* FrAuS in Cmcm: LDA formation energy per atom -0.74 eV atom⁻¹
* SrRu<sub>2</sub>SiP in No. 107: LDA DOS within ~0.4 eV of E<sub>F</sub> 0.433 states/eV per atom
* GeSi<sub>3</sub> in No. 115: r²SCAN cell parameter a 3.884 angstrom, lattice parameter c 5.485 angstrom, crystal density 3.149 g/cm³, mean distance to the closest neighbouring atom 2.369 angstrom, smallest first-neighbour distance of silicon 2.361 angstrom, longest Si–neighbour distance in the first coordination sphere 2.393 angstrom
* C16 Zr<sub>2</sub>Ni in No. 140, ε = +2.25% along [110], all other strain components zero: HSE DOS within ~0.2 eV of E<sub>F</sub> 0.651 states/eV per atom, energy difference ΔE with respect to the unstrained lattice 4.557 meV/atom, stress along the uniaxial loading direction (positive for tension) 3.404 GPa
* Zr2PSeS in P2/m: HSE06+D3(BJ) DOS within ~0.4 eV of E<sub>F</sub> 0.252 states/eV per atom, VRH shear modulus G 42.70 GPa, Young's modulus (Voigt–Reuss–Hill average) 104.8 GPa, highest zone-center phonon frequency of the computed cell 411.9 cm^-1, formation energy referenced to the R-3m phases of Zr<sub>2</sub>PS<sub>2</sub> and Zr<sub>2</sub>PSe<sub>2</sub> 0.905 meV/atom, Poisson's ratio (Voigt–Reuss–Hill average) 0.227
* Cd<sub>2</sub>SeTe in No. 122: r²SCAN cell volume per atom 31.9 Å³/atom
* Ba<sub>2</sub>Ag<sub>2</sub>SeTeF<sub>2</sub> in No. 99, +3% biaxial strain in (100), no Poisson relaxation: PET-MAD-S 1.6 (machine-learned potential) energy difference ΔE with respect to the unstrained lattice 14.01 meV/atom, mean in-plane stress (negative in compression) 2.947 GPa
* K2NiF4-type Ca2SiO4 in I4/mmm, +2% biaxial strain in the (100) plane: PET-OMat-S (machine-learned potential) cell volume per atom 11.2 Å³/atom [observed: unstrained Ca2SiO4 (P21/c): volume 12.32 Å³/atom (diffraction)]